PBEsol gives CdCu3SnSiO8 (space group R3m, #160) (-2% (0001) biaxial strain) an atomic volume of 11 Å3/atom.
Stillinger-Weber (force field) predicts that CdZnTeSe (space group I212121) has an atomic volume of 28 Å3/atom.
PET-OMat-S (machine-learned potential) predicts that CoPt7Si8 (space group Pm, #6) has an atomic volume of 15 Å3/atom.
As measured, unstrained Be (P63/mmc) has a volume of 8.11 Å³/atom (diffraction). AM05 gives beryllium (space group P63/mmc, #194) (+1.6% (0001) biaxial strain) an atomic volume of 8 Å3/atom.
PBEsol gives W2MoO9 (space group Cmmm, #65) (+0.75% strain applied along the [001] axis) an atomic volume of 15 Å3/atom.
PBE gives PbSnSe2 (space group R-3m, #166) (external pressure of 4 GPa) an atomic volume of 27 Å3/atom.
SevenNet-0 (machine-learned potential) predicts that NaBiSn2O6 (space group P4mm, #99) has an atomic volume of 14 Å3/atom.
r²SCAN+rVV10 predicts that Cr2OSI2 (space group Pmm2, #25) has an atomic volume of 23 Å3/atom.
When SiO2 (P41212) is measured, the volume is 14.27 Å³/atom (296 K, diffraction). SevenNet-l3i5+D3(BJ) (machine-learned potential) gives α-cristobalite silicon dioxide an atomic volume of 14 Å3/atom.
As measured, SnO2 (P42/mnm) has a volume of 11.92 Å³/atom (diffraction). PBE gives stannic oxide (space group P3221, #154) an atomic volume of 18 Å3/atom.
PBEsol predicts that MgBeZn2S4 (space group R3m, #160) has an atomic volume of 19 Å3/atom.
PBE predicts that Ni4SiGe3 (space group Pm) (+0.8% biaxial strain in the (010) plane) has an atomic volume of 13 Å3/atom.